KGdP4O12 (P21): calculated and measured properties

Volume: calculated: r²SCAN 13.39 Å³/atom | lab: 13.35 Å³/atom (diffraction)